First-principles data

At the BLYP level, TiAgB (space group Cmcm) (biaxially strained by -2.4% in the (100) plane) shows a theoretical band gap Eg of 0.0 eV.

According to DFT (LDA), ordered Hg0.25Cd0.25Zn0.5Se (space group Pmm2) has a wavenumber of the lowest-lying optical phonon at the Brillouin zone centre (negative if imaginary) of 23.70 1/cm.

According to DFT (LDA), NiAs-type titanium(II) selenide (biaxially strained by -2% in the (11-20) plane) (remark: without LO-TO splitting) has a highest Γ-point phonon frequency of 303 1/cm.

According to PET-OMAD-S (machine-learned potential), In4BP5 (space group R3m) has a single-crystal elastic constant C44 of 29.04 GPa, a Hill-averaged Poisson ratio of 0.329, a calculated Vickers hardness (empirical relation) of 4.116 GPa, a polycrystalline P-wave velocity of 4.831 km s⁻¹, a transverse sound velocity vt of the polycrystalline aggregate of 2.437 km s⁻¹ and a Debye temperature from elastic constants of 287.7 K.

According to DFT (r2SCAN), alpha-Ga2O3 (space group R-3c) (+1% biaxial strain in the (10-10) plane) has a lattice constant c of 13.61 Å, a density of 6.332 g/cm³, a mean NN distance of 1.934 Å, a smallest first-neighbour distance of gallium of 1.932 Å, a first-shell Ga bond distance (max.) of 2.096 Å and a lattice strain Δd/d0 of the (10-10) planes of -0.796 %. When unstrained Ga2O3 (α (corundum type), R-3c) is measured, a = 4.979, c = 13.429 Å (297 K, X-ray diffraction) and the density is 6.4762 g/cm³ (297 K, X-ray density).

At the r²SCAN+D3(BJ) level, CdI2-type silicon(IV) sulfide (ε_[11-20] = +0.5%, uniaxial) shows a mean atomic volume of 18 Å³/atom. When unstrained SiS2 (I-42d) is measured, the volume is 21.34 Å³/atom (diffraction).

At the TASK level, BeZnBr4 (space group I222) shows a theoretical band gap Eg of 6.2 eV.

At the DFT (r2SCAN) level, Ra2YBiO6 (space group C2/m) (remark: doubtful) shows a theoretical band gap Eg of 2.6 eV.

At the DFT (PBEsol) level, Na3Ba2CaP2Sb (space group Amm2) shows a reciprocal of the direction-averaged inverse hole effective mass of 0.387 m0, an arithmetic mean of the Voigt and Reuss shear moduli of 24.77 GPa, a Young's modulus (Voigt–Reuss–Hill average) of 60.30 GPa, a highest zone-center phonon frequency of the computed cell of 219.1 1/cm, a ΔH_mix relative to Na3Ba3P2Sb (P-62m) and Na3Ca3P2Sb (P-62m) of 6.722 meV atom⁻¹ and a Hill-averaged Poisson ratio of 0.217.

At the TM level, NaAlVO4 (space group I-4) shows a largest atomic spin magnetic moment of 0.887 μ_B.

At the DD-r²SCANH level, w-boron nitride (uniaxial ε_[11-20] = +2.4%, ε⊥ = 0) shows a theoretical lowest direct bandgap of 10.46 eV. In experiments on BN (hexagonal (h-BN), P63/mmc), the smallest direct gap is 6.45 eV (film, doped, 300 K, photocurrent excitation spectroscopy).

At the HISS level, ordered Sn0.5Ge0.5 (space group P-6m2) (ε_[0001] = +1.5%, uniaxial) shows a density of states N(E) averaged over approximately EF ± 0.2 eV of 0.009 states/eV per atom.

At the GW (G0W0 from r²SCAN) level, KNaTiF6 (space group P312) (+1% biaxial strain in the (10-10) plane) shows a theoretical lowest direct bandgap of 9.938 eV.

According to r²SCAN+SOC, Y2BiO2 (space group I4/mmm) (ε_[100] = +4.5%, uniaxial) (remark: doubtful) has an elastic strain energy of 9.358 meV atom⁻¹.

At the DFT (r2SCAN) level, half-Heusler ScAuSn (space group F-43m) (at a pressure of 2 GPa) shows a mean atomic volume of 22 Å³/atom. Experimentally, ScAuSn (F-43m) at ambient pressure has a volume of 22.04 Å³/atom (diffraction).

At the mTASK level, ordered In0.2Al0.8N (space group R-3m) shows a reciprocal of the direction-averaged inverse hole effective mass of 0.757 m0.

At the r²SCAN+rVV10 level, ordered Ta0.5Nb0.5B2 (space group Pmmm) (1/1 superlattice) shows a ΔHf of -0.7 eV per atom.

According to DFT (r2SCAN), LiCa4B3N6 (space group Im-3m) (remark: doubtful: two programs disagree under PBEsol) has an εs of 14.

At the TM level, GaAl2BN4 (space group I-4) (at 3 GPa) shows a theoretical band gap Eg of 3.1 eV.

According to revTPSS, ordered Ga0.25Al0.75N (space group P-4m2) has a theoretical lowest direct bandgap of 3.248 eV. In the lab, Ga0.25Al0.75N (alloy, wurtzite, P63mc) shows a band gap of 5.25 eV (film, 300 K, deep-UV photoluminescence).

At the DFT (PBEsol) level, BZO (BaZrO3) (space group I4/mcm) (+3% (001) biaxial strain, out-of-plane dimension fixed) shows an elastic strain energy of 27.53 meV atom⁻¹ and an avg. in-plane stress (+ = tension) of 9.581 GPa.

According to optB88-vdW+U, BaFeCoP2 (space group I-4m2) has a mean atomic volume of 18 Å³/atom.

At the DFT (r2SCAN) level, 2H-zinc(II) sulfide (at a pressure of 4 GPa) shows a lattice parameter a of 3.745 Å, a lattice constant c of 6.157 Å, a density of 4.327 g/cm³, a mean NN distance of 2.298 Å, a smallest first-neighbour distance of sulfur of 2.298 Å and a first-shell S bond distance (max.) of 2.299 Å. In the lab, ZnS (wurtzite 2H, P63mc) at ambient pressure shows a density of 4.09 g/cm³ (X-ray density). In the lab, ZnS (wurtzite, P63mc) at ambient pressure shows a = 3.81, c = 6.26 Å.

At the DFT (r2SCAN) level, YMn2Si2 (space group I4/mmm) (remark: doubtful) shows a wavenumber of the lowest-lying optical phonon at the Brillouin zone centre (negative if imaginary) of 175.2 1/cm.

According to revTPSS, Be2AuGaSe4 (space group I-42m) has a mean atomic volume of 21 Å³/atom.

According to DFT (PBEsol), Be4Se3S (space group Amm2) has a theoretical lowest direct bandgap of 3.172 eV.

At the r²SCAN+D3(BJ)-ATM level, MgTiF6 (space group C2/m) shows an εs of 6.

According to DFT (PBEsol), NiSn2 (space group Fm-3m) (remark: without LO-TO splitting) has a highest Γ-point phonon frequency of 167 1/cm.

At the MS0 level, LaAuOS (space group Cmme) (remark: doubtful) shows a conduction-band effective mass of 0.31 m0.

According to DFT (PBEsol), MgTiNiCu (space group F-43m) has a wavenumber of the lowest-lying optical phonon at the Brillouin zone centre (negative if imaginary) of 115.3 1/cm, an EPC constant λ of 0.432 and a mean free path of electrons at 300 K of 3.580 nm.

At the DFT (PBEsol) level, ordered SrNiRuSi1.5Ge0.5 (space group C2) (biaxially strained by -1.5% in the (001) plane) shows a wavenumber of the lowest-lying optical phonon at the Brillouin zone centre (negative if imaginary) of 115.3 1/cm.

At the DFT (PBEsol) level, Hf8Ag2CuNi (space group I4/mmm) shows a transverse sound velocity vt of the polycrystalline aggregate of 2.153 km s⁻¹ and a Debye temperature from elastic constants of 269.3 K.